When Ta2PTe7I2 (P1, No. 1) (far pair) is calculated with r2SCAN+D3(BJ), the a-axis length is 9.156 Å, the unit-cell parameter b is 9.138 Å, the lattice constant c is 9.656 Å and the shortest P···P pair distance d_min is 3.985 Å.
When Mn2ErSi2(100) surface (I4/mmm, No. 139) (7.7 Å film) is calculated with PBEsol, the net magnetic moment μ is 1.3 μ_B/atom.
When Al_Cd (site 1 of 5) in ZnCd5Se6 (P1, No. 1) (1 in 10) is calculated with vdW-DF2 (remark: doubtful: it includes the strain energy of another functional's geometry), the ΔE_sub is -0.2 eV.
We ran r2SCAN on a film, in (100) orientation, of Ir2YP2 (about 8 Å thick (on the ordered crystal's own axes), with Rh for the outermost Ir) and found that its work function φ is 4.2 eV.
When Sb_Pd (9-fold site) in Pd3S (Cmcm, No. 63) (1 in 24) is calculated with r2SCAN, the a-axis length is 7.516 Å, the unit-cell parameter b is 5.369 Å, the lattice constant c is 6.379 Å, the average distance from the dopant site to its 2 nearest neighbors is 2.704 Å and the change in cell volume per atom is 1.938 %.
We ran PBEsol on PdEuGe3 (I4mm, No. 107) (remark: doubtful) and found that its DOS within ~0.2 eV of EF is 0.677 states/eV per atom and its spin polarization near the Fermi level is 47.55 %.
We ran r2SCAN+SOC on Heusler Fe2MnGe and found that its calculated E_gap is 0.0 eV.
When Al2Co3Ta (P4/mmm, No. 123) is calculated with N12, the DOS within ~0.4 eV of EF is 0.585 states/eV per atom.
We ran PBEsol on Cu_As⁰ in CuAsO4 (C2/c, No. 15) (36-atom cell) and found that its total spin magnetic moment of the cell is 4 μB and its largest atomic spin magnetic moment is 0.928 μB.
We ran PBEsol on Ta_W (6-fold site) in W2Hf (P63/mmc, No. 194) (1 in 24) and found that its DOS within ~0.4 eV of EF is 0.566 states/eV per atom.
When a 2D slab of Al2S2Se (C2/m, No. 12) (1 layer) is calculated with HSE06+D3, the energy of cleavage is 0.3 J m⁻².
We ran HISS+SOC on the (110) surface of BaCa3Ge2 (Pmc21) (8.6 Å film) and found that its conduction band minimum below the vacuum level is 2.0 eV.
When V_Ge⁰ (site 2 of 2) in GeC (P2/m, No. 10) (32-atom cell, Ge-rich) is calculated with SOGGA (remark: doubtful: it includes the strain energy of another functional's geometry), the formation energy is 3.2 eV.
We ran HSE06 on Si_i⁰ in Hf4SiN3 (P63/mmc, No. 194) (48-atom cell, from the pure elements) (remark: doubtful: it includes the strain energy of another functional's geometry) and found that its formation energy is 1.1 eV.
We ran PET-OMat-S (machine-learned potential) on Ga2InFe13 (Amm2, No. 38) and found that its bulk elastic modulus is 124 GPa.
We ran r2SCAN on Rb_Ba (14-fold site) in SnBa5Ge2 (Fmmm, No. 69) (1 in 20) and found that its DOS within ~0.4 eV of EF is 0.527 states/eV per atom.
When a neutral N vacancy (site 3 of 3) in Ga5AlN5As (P3) (36-atom cell, from the pure elements) is calculated with MACE-MPA-0+D3(BJ) (machine-learned potential), the formation energy is 2.4 eV.
We ran PET-MAD-S 1.6 (machine-learned potential) on ordered In0.6Ga0.4Te(110) surface (I4/mmm, No. 139) (12.1 Å film) and found that its surface energy per unit area is 0.2 J m⁻².
We ran r2SCAN on the (11-20) surface of Pb3SSe2 (P-3m1) (8.5 Å film) and found that its ionization potential (IP) is 4.8 eV.
We ran HSE06 on a neutral In vacancy (site 1 of 2) in CsKIn2I4 (P2/m) (32-atom cell, from the pure elements) (remark: doubtful: it includes the strain energy of another functional's geometry) and found that its formation energy is 1.2 eV.
When W4VSi10(001) surface (Fmmm, No. 69) (11.3 Å film) is calculated with r2SCAN, the DOS within ~0.2 eV of EF is 0.463 states/eV per atom.
When K2Rb4AsP (C2/m, No. 12) is calculated with WC (remark: doubtful: it includes the strain energy of another functional's geometry), the formation enthalpy is -0.4 eV/atom.
We ran HSE06 on V_Se⁰ in Y5SiSe4 (I4/m, No. 87) (30-atom cell) and found that its DOS within ~0.4 eV of EF is 0.365 states/eV per atom.
When Sn3GaPt2Sr2 (P1, No. 1) is calculated with EV93, the calculated E_gap is 0.0 eV.
When BiSc5Sb3Te (Cmcm, No. 63) is calculated with PET-OMat-S (machine-learned potential), the volume is 26 Å^3/atom.
We ran HSE06 on a 2D slab of HfTeSe4 and found that its ionization potential (IP) is 6.0 eV.
In the lab, undoped Zn3V2O8 (Cmce) shows a band gap of 2.96 eV (powder, UV-vis absorption edge with integrating sphere). We ran r2SCAN on C substituting for Zn (site 2 of 2) in Zn3V2O8 (Cmce) (1 in 6) and found that its calculated largest energy gap near the Fermi level is 1.505 eV and its calculated E_LUMO − E_HOMO is 1.437 eV.
We ran r2SCAN on BiInMg (Pnma, No. 62) and found that its bulk elastic modulus is 36 GPa.
We ran r2SCAN+D3(BJ) on MoW2Se3STe2 (Cm, No. 8) and found that its effective mass of electrons is 0.62 mₑ.
We ran HSE06 on a film, in (001) orientation, of IrCaO3 (about 10 Å thick, with Se for the outermost O) (remark: doubtful) and found that its calculated E_gap is 0.4 eV.
When Co substituting for Ni in SrLaNiO4 (I4mm) (1 in 5) is calculated with r2SCAN, the ΔE_sub is -0.4 eV.
When V_Cl⁰ (site 2 of 2) in NiCs2Cl5 (I4mm, No. 107) (32-atom cell) is calculated with PBEsol+DMFT, the largest lasting magnetic moment of any d shell in the paramagnetic regime is 1.904 μB and the maximum instantaneous local moment of a d shell is 1.931 μB.